Simulation summary

PbSnSSe (#160)
functional: optB88-vdW
elastic constant C44: 16.69 GPa
Hill-averaged Poisson ratio: 0.286
longitudinal sound velocity v_l (polycrystalline): 3.095 km/s
aggregate shear-wave velocity V_S: 1.695 km/s
Debye temperature from elastic constants: 183.8 K

SiGe (P-3m1)
functional: Tersoff (force field)
elastic constant C44: 50.13 GPa
Hill-averaged Poisson ratio: 0.232
estimated Vickers hardness (empirical correlation): 8.508 GPa
longitudinal sound velocity v_l (polycrystalline): 6.407 km/s
aggregate shear-wave velocity V_S: 3.786 km/s
Debye temperature from elastic constants: 450.7 K

Ta₂NbN₃ (#174)
functional: MACE-MPA-0 (machine-learned potential)
elastic constant C44: 96.04 GPa

vysotskite (PdS)
functional: DFT (PBE)
elastic constant C44: 25.27 GPa
Hill-averaged Poisson ratio: 0.369
longitudinal sound velocity v_l (polycrystalline): 4.897 km/s
aggregate shear-wave velocity V_S: 2.228 km/s
Debye temperature from elastic constants: 287.2 K

FeTi₂CSn (#123)
functional: MACE-MPA-0 (machine-learned potential)
remark: not the ground state
elastic constant C44: 72.82 GPa

In₅P₃Sb₂ (#119)
functional: SevenNet-0 (machine-learned potential)
elastic constant C44: 15.04 GPa
Hill-averaged Poisson ratio: 0.348
estimated Vickers hardness (empirical correlation): 2.179 GPa
longitudinal sound velocity v_l (polycrystalline): 3.523 km/s
aggregate shear-wave velocity V_S: 1.700 km/s
Debye temperature from elastic constants: 182.5 K

wurtzite InSb
functional: BLYP
remark: doubtful
elastic constant C44: 14.63 GPa
Hill-averaged Poisson ratio: 0.252
estimated Vickers hardness (empirical correlation): 2.616 GPa
longitudinal sound velocity v_l (polycrystalline): 3.230 km/s
aggregate shear-wave velocity V_S: 1.859 km/s
Debye temperature from elastic constants: 180.9 K
experiment: InSb (F-43m): microindentation hardness 220 kgf/mm², longitudinal speed of sound 3.4 km/s, transverse speed of sound 1.91 km/s (293 K), Debye temperature 202 K; InSb (sphalerite, F-43m): Poisson's ratio 0.27

CaSrAl7Ge (P4mm)
functional: PET-OMat-S (machine-learned potential)
elastic constant C44: 11.58 GPa

Ir₂GaAs (#187)
functional: PET-OMAD-S (machine-learned potential)
elastic constant C44: 97.23 GPa
Hill-averaged Poisson ratio: 0.386

NbSi3C4 (P3m1)
functional: PET-MAD-S 1.6 (machine-learned potential)
elastic constant C44: 83.51 GPa
Hill-averaged Poisson ratio: 0.250
longitudinal sound velocity v_l (polycrystalline): 9.484 km/s
aggregate shear-wave velocity V_S: 5.476 km/s
Debye temperature from elastic constants: 806.9 K

Te (P3121)
functional: DFT (LDA)
remark: doubtful
elastic constant C44: 50.71 GPa
Hill-averaged Poisson ratio: 0.239
longitudinal sound velocity v_l (polycrystalline): 3.338 km/s
aggregate shear-wave velocity V_S: 1.956 km/s
Debye temperature from elastic constants: 205.5 K
experiment: C44 31.4 GPa (trigonal, single crystal), Poisson's ratio 0.33 (hexagonal), longitudinal speed of sound 2610 m/s, transverse speed of sound 1.41 km/s (polycrystal, 98% dense, ultrasonic pulse-echo), Debye temperature 153 K (low temperature limit)

Co₇Cu₃ (#156)
functional: EAM (force field)
elastic constant C44: 55.44 GPa

CoAl₇ (#187)
functional: EAM (force field)
remark: doubtful: it relaxed to a cell whose proportions differ from the given one's by over 8%
elastic constant C44: 22.21 GPa
Hill-averaged Poisson ratio: 0.340

fcc Ir
functional: PW91
elastic constant C44: 253.8 GPa
experiment: C44 263 GPa (fcc)

PbGe11 (P3m1)
functional: PET-MAD-S 1.6 (machine-learned potential)
elastic constant C44: 26.29 GPa

geikielite (MgTiO₃)
functional: PET-OMat-S (machine-learned potential)
elastic constant C44: 73.79 GPa
Hill-averaged Poisson ratio: 0.277
longitudinal sound velocity v_l (polycrystalline): 8.452 km/s
aggregate shear-wave velocity V_S: 4.693 km/s
Debye temperature from elastic constants: 709.5 K
experiment: longitudinal speed of sound 8.38 km/s (ilmenite structure, polycrystal), transverse speed of sound 4.49 km/s (ilmenite structure, polycrystal), Debye temperature 687 K (from elastic constants, from the density and sound velocities measured by Liebermann)

Pb2GaNbO6 (P4/mmm)
functional: SevenNet-l3i5 (machine-learned potential)
elastic constant C44: 69.81 GPa

CeCo₂GeSi (#107)
functional: MACE-MPA-0 (machine-learned potential)
elastic constant C44: 76.19 GPa

La₂BiInO₆ (#187)
functional: MACE-MPA-0 (machine-learned potential)
elastic constant C44: 46.66 GPa
Hill-averaged Poisson ratio: 0.339
longitudinal sound velocity v_l (polycrystalline): 4.928 km/s
aggregate shear-wave velocity V_S: 2.432 km/s
Debye temperature from elastic constants: 315.6 K

Sn2SeTe (R-3m)
functional: SevenNet-0 (machine-learned potential)
elastic constant C44: 35.34 GPa
Hill-averaged Poisson ratio: 0.290
longitudinal sound velocity v_l (polycrystalline): 3.175 km/s
aggregate shear-wave velocity V_S: 1.726 km/s
Debye temperature from elastic constants: 184.1 K

SrCaNb2O6 (P4/mmm)
functional: SevenNet-0 (machine-learned potential)
elastic constant C44: 38.83 GPa
Hill-averaged Poisson ratio: 0.344
longitudinal sound velocity v_l (polycrystalline): 7.200 km/s
aggregate shear-wave velocity V_S: 3.515 km/s
Debye temperature from elastic constants: 494.1 K

CSi₁₁ (#146)
functional: PET-OMat-S (machine-learned potential)
elastic constant C44: 53.84 GPa

AlBP₂ (#160)
functional: PET-OMat-S (machine-learned potential)
elastic constant C44: 63.78 GPa
Hill-averaged Poisson ratio: 0.229
estimated Vickers hardness (empirical correlation): 10.41 GPa
longitudinal sound velocity v_l (polycrystalline): 8.755 km/s
aggregate shear-wave velocity V_S: 5.189 km/s
Debye temperature from elastic constants: 676.7 K

Na₂CdPb (#216)
functional: DFT (PBE)
elastic constant C44: 17.49 GPa
Hill-averaged Poisson ratio: 0.318
longitudinal sound velocity v_l (polycrystalline): 2.520 km/s
aggregate shear-wave velocity V_S: 1.301 km/s
Debye temperature from elastic constants: 145.6 K

NaPb (P4/mmm)
functional: MACE-MPA-0 (machine-learned potential)
elastic constant C44: 14.15 GPa
Hill-averaged Poisson ratio: 0.290
longitudinal sound velocity v_l (polycrystalline): 2.475 km/s
aggregate shear-wave velocity V_S: 1.345 km/s
Debye temperature from elastic constants: 145.1 K

GaBNP (#156)
functional: PET-OMat-S (machine-learned potential)
elastic constant C44: 84.01 GPa
Hill-averaged Poisson ratio: 0.196
estimated Vickers hardness (empirical correlation): 17.10 GPa
longitudinal sound velocity v_l (polycrystalline): 8.324 km/s
aggregate shear-wave velocity V_S: 5.119 km/s
Debye temperature from elastic constants: 733.4 K

In₅GaPAs₅ (#156)
functional: PET-OMat-S+D3(BJ) (machine-learned potential)
elastic constant C44: 24.01 GPa
Hill-averaged Poisson ratio: 0.292
estimated Vickers hardness (empirical correlation): 4.115 GPa
longitudinal sound velocity v_l (polycrystalline): 4.165 km/s
aggregate shear-wave velocity V_S: 2.257 km/s
Debye temperature from elastic constants: 249.5 K

BaGeMoO₆ (#149)
functional: PET-MAD-S 1.6 (machine-learned potential)
elastic constant C44: 31.72 GPa
Hill-averaged Poisson ratio: 0.336
longitudinal sound velocity v_l (polycrystalline): 5.434 km/s
aggregate shear-wave velocity V_S: 2.700 km/s
Debye temperature from elastic constants: 370.1 K

InGaN₂ (#115)
functional: SevenNet-l3i5 (machine-learned potential)
elastic constant C44: 95.42 GPa
Hill-averaged Poisson ratio: 0.306
estimated Vickers hardness (empirical correlation): 9.934 GPa
longitudinal sound velocity v_l (polycrystalline): 6.067 km/s
aggregate shear-wave velocity V_S: 3.210 km/s
Debye temperature from elastic constants: 445.1 K

Ga3As2Sb (P3m1), on the lattice of In3As2Sb
functional: PET-OMat-S (machine-learned potential)
elastic constant C44: 22.53 GPa

K₂HfMoO₆ (#123)
functional: PET-OMat-S (machine-learned potential)
elastic constant C44: 78.90 GPa
Hill-averaged Poisson ratio: 0.224
longitudinal sound velocity v_l (polycrystalline): 7.075 km/s
aggregate shear-wave velocity V_S: 4.220 km/s
Debye temperature from elastic constants: 585.6 K

Hf₂GeSn (#160)
functional: PET-OMat-S (machine-learned potential)
elastic constant C44: 56.81 GPa
Hill-averaged Poisson ratio: 0.396
longitudinal sound velocity v_l (polycrystalline): 3.300 km/s
aggregate shear-wave velocity V_S: 1.369 km/s
Debye temperature from elastic constants: 162.9 K